Calculated properties

Q: What does DFT-PBEsol give for the neutral titanium vacancy (V_Ti) (site 3 of 3) in TaTi5O12 (C2/m, No. 12) (supercell of 36 atoms)?
A: The DOS near EF (about ±0.4 eV) is 0.347 states/eV per atom.

Task: estimate the mBEEF result for Re substituting for W (6-fold site) in W5Si3 (C2/c) (1 in 20) (remark: doubtful: it includes the strain energy of another functional's geometry).
Answer: substitution energy E_sub 0.1 eV

Q: What does DFT (LDA) give for nitrogen incorporated on the selenium sublattice (N_Se) (6-fold site) in Ti3Se4 (P63/m, No. 176) (substitution level 1/16) (remark: doubtful: it includes the strain energy of another functional's geometry)?
A: The substitution energy E_sub is 0.3 eV.

Task: estimate the DFT-HSE06 result for the neutral tantalum vacancy (V_Ta) (site 2 of 4) in Ta4WC2N3 (P3m1, No. 156) (supercell of 40 atoms).
Answer: DOS near EF (about ±0.4 eV) 0.166 states/eV per atom

Task: estimate the HSE06+D3(BJ) result for bromine incorporated on the tellurium sublattice (Br_Te) (site 4 of 6) in Sc2BiSbTe6 (P1, No. 1) (substitution level 1/18).
Answer: calculated maximum gap around the Fermi energy 1.062 eV and calculated highest occupied to lowest unoccupied eigenvalue gap 0.000 eV

Q: What does DFT-PBEsol give for a (001) slab of SrNi2Ga2 (thickness ≈ 9 Å, indices referred to the ordered cell, Au substituted for the outermost Ni)?
A: The DOS near EF (about ±0.2 eV) is 0.605 states/eV per atom.

Task: estimate the PET-OMAD-S (machine-learned potential) result for Pb substituting for Sc in NiAs-type ScTe (P63/mmc) (1 in 24).
Answer: substitution energy E_sub 2.6 eV

Task: estimate the rVV10 result for SnGeSb4Te8 (Pm, No. 6) (remark: without LO-TO splitting).
Answer: highest Γ-point phonon frequency 161 cm^-1

Task: estimate the DFT-PBEsol result for strontium trisulfide(100) (Aea2, No. 41) (10.1 Å thick film).
Answer: conduction band minimum below the vacuum level 3.5 eV

Task: estimate the DFT-PBEsol result for CoPt3Ni2(010) (Cmmm, No. 65) (17.0 Å thick film).
Answer: surface energy per unit area 2.5 J/m2

Task: estimate the DFT-HSE06 result for the (111) surface of Rb2PdI6 (Fm-3m) (19.1 Å film).
Answer: calculated band gap Eg 0.7 eV

Task: estimate the DFT-r2SCAN result for palladium incorporated on the platinum sublattice (Pd_Pt) in orthorhombic platinum monosilicide (Pnma, No. 62) (with 25% palladium).
Answer: DOS near EF (about ±0.4 eV) 0.245 states/eV per atom

Task: estimate the r2SCAN+rVV10 result for a neutral palladium antisite on the chromium site (Pd_Cr) in CrPdAu2 (P4/mmm, No. 123) (supercell of 32 atoms).
Answer: DOS near EF (about ±0.4 eV) 0.648 states/eV per atom, spin polarization near EF 61.39 %, total magnetic moment per cell 29.44 μ_B and maximum local spin moment 3.895 μ_B

Q: What does DFT-r2SCAN give for Co4NiCu2(11-20) (R3m, No. 160) (4.9 Å thick film) (remark: doubtful)?
A: The spin polarization near EF is -51.48 %.

Task: estimate the DFT (LDA) result for LaRhAsF (P4/nmm, No. 129).
Answer: DOS near EF (about ±0.2 eV) 0.462 states/eV per atom

Q: What does BEEF-vdW give for gold incorporated on the rhodium sublattice (Au_Rh) (11-fold site) in NbRh5Si (P4/mmm, No. 123) (substitution level 1/20) (remark: doubtful: it includes the strain energy of another functional's geometry)?
A: The substitution energy E_sub is 0.6 eV.

Task: estimate the DFT-PBEsol result for Fe2Ir3Zn(110) (P4/mmm, No. 123) (7.6 Å thick film).
Answer: DOS near EF (about ±0.2 eV) 1.172 states/eV per atom, spin polarization near EF -4.67 % and maximum local spin moment 2.649 μ_B

Task: estimate the DFT-r2SCAN result for the (11-20) surface of Sc4Ru2PdGa (R-3m) (11.4 Å film).
Answer: mean NN distance 2.717 Å, film thickness (nucleus to nucleus) 9.404 Å and smallest interatomic separation 2.563 Å

Task: estimate the DFT (LDA) result for V substituting for Ta (4-fold site) in Ta2W2S7Te (P1) (1 in 4).
Answer: DOS near EF (about ±0.4 eV) 0.496 states/eV per atom, total magnetic moment per cell 0.004 μ_B and maximum local spin moment 0.002 μ_B

Task: estimate the AM05 result for Na2AgCl3(001) (I4/mmm, No. 139) (8.3 Å thick film).
Answer: calculated min. direct gap 3.667 eV

Q: What does DFT-r2SCAN give for copper incorporated on the indium sublattice (Cu_In) in Pd3In (Pm-3m, No. 221) (with 25% copper)?
A: The lattice parameter a is 3.962 Å, the average nearest-neighbor distance at the 12-coordinate dopant site is 2.773 Å and the volume change per atom is -2.801 %.

Q: What does DFT-HSE06 give for chlorine incorporated on the oxygen sublattice (Cl_O) (next to 1 Ni and 2 W) in nickel tungsten oxide (P2/c, No. 13) (substitution level 1/16) (remark: not the ground state)?
A: The calculated maximum gap around the Fermi energy is 2.309 eV, the calculated highest occupied to lowest unoccupied eigenvalue gap is 1.104 eV, the total magnetic moment per cell is 7 μ_B and the maximum local spin moment is 1.748 μ_B.
When NiWO4 (P2/c) is measured, the optical gap is 3.0 eV (from a Tauc plot that assumes an indirect gap, at room temperature, by optical absorption, on a platelet of compacted powder).

Task: estimate the DFT-r2SCAN result for Ag5Al3(100) (C2/m, No. 12) (13.9 Å thick film).
Answer: surface energy per unit area 0.9 J/m2

Task: estimate the DFT-r2SCAN result for Al substituting for Ge (next to 2 Ge and 8 Ti) in Ti4TaGe3 (C2/c) (1 in 12).
Answer: substitution energy E_sub 0.8 eV

Task: estimate the MACE-MPA-0 (machine-learned potential) result for HfTiNiSi3(010) (Amm2, No. 38) (7.4 Å thick film).
Answer: surface energy per unit area 1.8 J/m2

Q: What does PET-OMat-S (machine-learned potential) give for SrBeSbH (P3m1)?
A: The minimum optical phonon frequency ω_min at the Γ point (imaginary modes negative) is 119.0 cm^-1.

Task: estimate the PET-OMAD-S (machine-learned potential) result for CaMgIn(10-10) (P-62m, No. 189) (6.9 Å thick film).
Answer: surface energy per unit area 0.8 J/m2

Q: What does DFT-HSE06 give for a neutral N interstitial in Th7Te12 (P-6) (38-atom cell, Te-rich) (remark: doubtful: it includes the strain energy of another functional's geometry)?
A: The energy of formation is -2.6 eV.

Q: What does DFT-PBEsol give for the neutral nickel vacancy (V_Ni) (site 1 of 5) in Ni8Ge3Si (Imm2, No. 44) (supercell of 36 atoms)?
A: The DOS near EF (about ±0.4 eV) is 0.558 states/eV per atom.

Q: What does MACE-MPA-0 (machine-learned potential) give for PtAg3(100) (I4/mmm, No. 139) (4.0 Å thick film)?
A: The surface energy per unit area is 1.0 J/m2.

Q: What does mBEEF give for CaTaNbRu3 (I4/mmm, No. 139)?
A: The cell volume per atom is 17 Å³ per atom.

Q: What does DFT-r2SCAN give for Sr2Ni3(10-10) (P-3m1, No. 164) (7.0 Å thick film)?
A: The mean NN distance is 2.516 Å, the film thickness (nucleus to nucleus) is 5.569 Å and the smallest interatomic separation is 2.338 Å.